GeMo2O8 in P2/c, (011) facet
functional: DFT (r2SCAN)
surface energy per unit area: 0.18 J/m2

BaBiO2Cl in Cmcm
functional: hybrid DFT (HSE06)
calculated Eg^dir: 4.39 eV
lab value: band gap = 3.71 eV (powder, UV-vis diffuse reflectance)

K2Cd3GeP4 in P-3m1
functional: DFT (r2SCAN)
V/N: 24.9 Å^3/atom

Li2NiSiO4 in Pmn21
functional: DFT (r2SCAN)
maximum local moment m_max: 1.59 μB
spontaneous magnetization: 0.00 T
energy gain of the FM state over the most stable alternative spin configuration: -12 meV per magnetic atom

Ca2AsI in R-3m, (10-17) facet
functional: DFT (r2SCAN)
surface energy per unit area: 0.43 J/m2

AgGaAl2 in R-3m
functional: RPA on RPBE's orbitals, for r2SCAN's lowest face
E_surf (RPA): 0.79 J/m2

NaSn3Se4 in I4/mmm, (100) facet
functional: r2SCAN+rVV10
surface energy per unit area: 0.32 J/m2

MgGa2SiN4 in I-42m, (110) facet
functional: r2SCAN+rVV10
remark: from the mean of two faces 0.9 eV apart
semi-local DFT electron affinity (EA): 2.95 eV
semilocal ionization energy: 6.10 eV

RbGdHgSe3 in Cmcm
functional: hybrid DFT (HSE06)
calculated bandgap: 2.22 eV

Y2NiGaSn5 in Amm2
functional: DFT (r2SCAN)
bulk modulus B0: 72 GPa

ScMoSi in Pnma, (101) surface
functional: DFT (r2SCAN)
surface energy per unit area: 1.95 J/m2

Ba8Pt7ZrTe8O48 in P312
functional: r2SCANh
magnetic moment per atom: 0.00 μB/atom

Sc2Rh6B in Fm-3m
functional: r2SCAN+rVV10
ΔEf: -0.80 eV/atom

Zr8C3N4 in R-3m, (01-12) surface, slab: large
functional: DFT (r2SCAN)
E_ads(H) from r2SCAN: -0.84 eV

CdSnBr4 in C2/m, (40-1) facet
functional: r2SCAN+rVV10
surface energy per unit area: 0.17 J/m2

ZrVSi in P4/nmm, non-spin-polarized
functional: DFT (r2SCAN)
ΔEf: -0.81 eV/atom

Cs2TaNiS4 in C2/c
functional: r2SCAN+rVV10
calculated bandgap: 0.66 eV

Ti2Ge3Si in Pmma
functional: DFT (r2SCAN)
bulk modulus B0: 120 GPa

BiSbO4 in I41/a, (101) facet
functional: DFT (r2SCAN)
ionization potential (IP): 6.48 eV

Na15Ge4 in I-43d, (110) facet
functional: RPBE
remark: relaxed again to a volume 9% larger than its try's
N adsorption energy (RPBE): 0.25 eV

hexagonal PdTe, compare: mixture
functional: RPBE against the same mixture relaxed again
RPBE energy relative to the mixture of competing phases: 18 meV per atom

cubic ScB12
functional: DFT-PBEsol
magnetic moment per atom: 0.00 μB/atom

NiZr2Te4 in P-3m1
functional: r2SCAN+rVV10
V/N: 25.4 Å^3/atom

K4Nb2O7 in C2/m
functional: r2SCAN0
V/N: 19.3 Å^3/atom

TiBe3Cd4Sn8P16 in I-4
functional: DFT (r2SCAN)
G: 36 GPa
Young's modulus E: 92 GPa

Ga4SnS4 in Pa-3
functional: r2SCAN, averaged at 300 K, over all directions
mean hole effective mass mh*: 1.16 mₑ

CrWO4 in Cmmm
functional: DFT (r2SCAN)
bulk modulus B0: 246 GPa

BiNbO4 in P-1
functional: r2SCAN for the defects, against the other code's G0W0 band edges
p-type Fermi-level pinning energy relative to the G₀W₀ valence band maximum: 1.42 eV

α-Fe2O3 in R-3c, oxygen self-interstitial
functional: r2SCAN+U
O binding energy (one added atom): -2.17 eV
volume change on inserting one O atom: 6.4 Å³
total magnetic moment of the cell with one extra O atom relative to the pristine cell: 0.00 μB
abs(ΔV) for one added O atom: 6.37 Å³

NiRh2Zn3 in P-3m1
functional: r2SCAN+rVV10
magnetic moment per atom: 0.00 μB/atom

LiCuAl2Te4 in I-4
functional: optB86b-vdW
ΔEf: -0.50 eV/atom

Ba3AlAs3 in Cmce
functional: DFT (r2SCAN)
mass density: 4.78 g/cm3
energy relative to competing phases: -46 meV per atom
cohesive energy Ec: 3.90 eV/atom
lab value: density = 4.87 g/cm³ (orthorhombic, 200 K, from X-ray cell)